Calculations on tetragonal Pd₂V₃ (I4/mmm) with PBEsol yield a DOS within ~0.2 eV of EF of 0.880 states/eV per atom, a shear modulus (VRH average) of 60.64 GPa, an E_Hill of 165.3 GPa, a stiffness matrix element C11 of 259.6 GPa, a stiffness matrix element C12 of 173.1 GPa and a stiffness matrix element C13 of 173.4 GPa.
Calculations on cubic InRh₂Co (Fm3̄m) with PBEsol yield a DOS within ~0.2 eV of EF of 1.372 states/eV per atom, a mean carrier speed at the Fermi energy of 1.409 10⁵ m/s, a spin polarization around the Fermi energy of -87.02 %, a shear modulus (VRH average) of 49.03 GPa, an E_Hill of 136.1 GPa and a stiffness matrix element C11 of 229.1 GPa.
Calculations on tetragonal IrGe (P4/nmm) (lattice fixed to that of NiGe) with r2SCAN yield a DOS within ~0.2 eV of EF of 0.665 states/eV per atom, a mean carrier speed at the Fermi energy of 4.710 10⁵ m/s, an intraband plasma frequency ωp (isotropic average) of 6.175 eV, an intraband plasma frequency ωp (E ∥ ab) of 6.633 eV, a c-axis Drude plasma frequency of 5.137 eV and a product of resistivity and electron mean free path, averaged over directions of 7.573 10⁻¹⁶ Ω m².
With OFR2, we obtain for hexagonal Ir₃Mo (P6₃/mmc) a DOS within ~0.2 eV of EF of 0.596 states/eV per atom.
Calculations on trigonal Ti₃S₂Se₄ (P3m1) with TPSS yield a DOS within ~0.2 eV of EF of 0.260 states/eV per atom.
With rMS-RPBEl, we obtain for BaCaCu4Si4 (Cmmm) (on the lattice of BaCaAu4Si4) a DOS within ~0.2 eV of EF of 0.383 states/eV per atom.
Calculations on ScCu2Ga4 (R-3m) (on the lattice of ScIr2Ga4) with HSE06 yield a DOS within ~0.2 eV of EF of 0.266 states/eV per atom.
With PBEsol, we obtain for hexagonal Cu₃Ge (P6₃/mmc) a DOS within ~0.2 eV of EF of 0.262 states/eV per atom and a ΔE relative to Pm3̄m of -17.44 meV atom⁻¹.
Calculations on tetragonal SnIrSr (P4/nmm) with PBEsol yield a DOS within ~0.2 eV of EF of 0.546 states/eV per atom, a shear modulus (VRH average) of 33.83 GPa, an E_Hill of 85.36 GPa, a stiffness matrix element C11 of 130.4 GPa, a stiffness matrix element C12 of 43.40 GPa and a stiffness matrix element C13 of 33.79 GPa.
Calculations on AuSnIn2 (Pm) (on the lattice of AuAgIn2) with r2SCAN+SOC yield a DOS within ~0.2 eV of EF of 0.347 states/eV per atom and a mean carrier speed at the Fermi energy of 10.51 10⁵ m/s.
Calculations on tetragonal PtTa (P4/mmm) with r2SCAN+rVV10 yield a DOS within ~0.2 eV of EF of 0.501 states/eV per atom and a mean carrier speed at the Fermi energy of 6.722 10⁵ m/s.
Calculations on tetragonal TaSb₂ (P4/nmm) (lattice fixed to that of HfSb₂) with LDA yield a DOS within ~0.2 eV of EF of 0.561 states/eV per atom.
With r2SCAN+D3(BJ), we obtain for orthorhombic ordered RhCd₀.₅Hg₁.₅ (Cmmm) a DOS within ~0.2 eV of EF of 0.338 states/eV per atom.
Calculations on tetragonal Cu₄As (I4/m) (+1.2% axial strain in the [110] direction) with r2SCAN yield a DOS within ~0.2 eV of EF of 0.289 states/eV per atom, a strain energy of 0.523 meV atom⁻¹ and a uniaxial stress σ (positive in tension) of 1.054 GPa.
With vdW-DF2, we obtain for W2Mo4RuRh (Pmmm) a DOS within ~0.2 eV of EF of 1.188 states/eV per atom.
Calculations on rhombohedral ordered In₀.₈Ga₀.₂As₀.₂Sb₀.₈ (R3m) (under 6 GPa pressure) with SCAN yield a DOS within ~0.2 eV of EF of 0.031 states/eV per atom.
Calculations on rhombohedral Al₃BSb₄ (R3m) with PBEsol yield a DOS within ~0.2 eV of EF of 0.036 states/eV per atom.
Calculations on cubic SnV₃N (Pm3̄m) with LDA yield a DOS within ~0.2 eV of EF of 1.046 states/eV per atom, a shear modulus (VRH average) of 89.61 GPa, an E_Hill of 237.9 GPa, a stiffness matrix element C11 of 373.0 GPa, a stiffness matrix element C12 of 158.1 GPa and a stiffness matrix element C44 of 79.35 GPa.
With LDA, we obtain for tetragonal Zn₄KSb₃ (P4/mmm) a DOS within ~0.2 eV of EF of 0.115 states/eV per atom.
Calculations on tetragonal Cu₄Pd (I4/m) (uniaxial strain ∥ [001]: +2.25%, transverse dimensions constant) with vdW-DF-C09 yield a DOS within ~0.2 eV of EF of 0.315 states/eV per atom, a strain energy of 3.819 meV atom⁻¹ and a uniaxial stress σ (positive in tension) of 4.289 GPa.
Calculations on face-centered cubic Au (-0.75% axial strain in the [111] direction) with PBEsol yield a DOS within ~0.2 eV of EF of 0.284 states/eV per atom, a mean carrier speed at the Fermi energy of 13.38 10⁵ m/s, an intraband plasma frequency ωp (isotropic average) of 8.962 eV, an intraband plasma frequency ωp (E ∥ ab) of 8.971 eV, a c-axis Drude plasma frequency of 8.943 eV and a product of resistivity and electron mean free path, averaged over directions of 8.323 10⁻¹⁶ Ω m². In the lab, unstrained Au (Fm-3m) shows a plasma energy of 8.6 eV (Drude model), a plasma energy of 9.03 eV (Drude fit by eye to infrared optical constants) and a plasma energy of 9 eV (approximate, Drude plasma energy).
Calculations on tetragonal GaCdZn₂Sr (I4mm) with r2SCAN yield a DOS within ~0.2 eV of EF of 0.412 states/eV per atom, an intraband plasma frequency ωp (isotropic average) of 5.672 eV, an intraband plasma frequency ωp (E ∥ ab) of 5.522 eV, a c-axis Drude plasma frequency of 5.961 eV, a product of resistivity and electron mean free path, averaged over directions of 12.94 10⁻¹⁶ Ω m² and a product of resistivity and electron mean free path in the ab plane of 12.50 10⁻¹⁶ Ω m².
With rVV10, we obtain for tetragonal CoMnSe₂ (P4̄m2) (remark: doubtful) a DOS within ~0.2 eV of EF of 0.984 states/eV per atom, a mean carrier speed at the Fermi energy of 1.796 10⁵ m/s, a spin polarization around the Fermi energy of -1.74 %, a shear modulus (VRH average) of 19.45 GPa, an E_Hill of 48.82 GPa and a stiffness matrix element C11 of 85.74 GPa.
Calculations on Ni2In3 (P-3m1) (+2% biaxial strain in the (11-20) plane) with r2SCAN+rVV10 yield a DOS within ~0.2 eV of EF of 0.310 states/eV per atom and a direction-averaged in-plane stress σip (positive for tension) of 3.662 GPa.
With r2SCAN+SOC, we obtain for hexagonal ZrO (P6̄2m) (lattice fixed to that of TiO) a DOS within ~0.2 eV of EF of 0.041 states/eV per atom.
With HISS, we obtain for tetragonal In₂Ni₄Au₂BC (I4/mmm) a DOS within ~0.2 eV of EF of 0.244 states/eV per atom.
With r2SCAN+SOC, we obtain for In4Se3 (R-3m) a DOS within ~0.2 eV of EF of 0.397 states/eV per atom.
Calculations on hexagonal CdCaSi (P6₃/mmc) with LDA yield a DOS within ~0.2 eV of EF of 0.186 states/eV per atom, a shear modulus (VRH average) of 35.15 GPa, an E_Hill of 86.44 GPa, a stiffness matrix element C11 of 141.9 GPa, a stiffness matrix element C12 of 50.05 GPa and a stiffness matrix element C13 of 36.74 GPa.
Calculations on cubic ordered Ta₀.₅Nb₀.₅ (Fd3̄m) with LDA yield a DOS within ~0.2 eV of EF of 1.336 states/eV per atom and a mean carrier speed at the Fermi energy of 5.671 10⁵ m/s.
With TPSS, we obtain for Na2ZrAs2 (P-3m1) a DOS within ~0.2 eV of EF of 0.119 states/eV per atom.
With HSE12, we obtain for orthorhombic CuBaAs₂ (Cmcm) (-1.5% (001) biaxial strain) a DOS within ~0.2 eV of EF of 0.213 states/eV per atom.
Calculations on RuNiSi2 (P4mm) with r2SCAN yield a DOS within ~0.2 eV of EF of 0.423 states/eV per atom, a mean carrier speed at the Fermi energy of 2.739 10⁵ m/s, an intraband plasma frequency ωp (isotropic average) of 3.167 eV, an intraband plasma frequency ωp (E ∥ ab) of 2.916 eV, a c-axis Drude plasma frequency of 3.617 eV and a product of resistivity and electron mean free path, averaged over directions of 21.63 10⁻¹⁶ Ω m².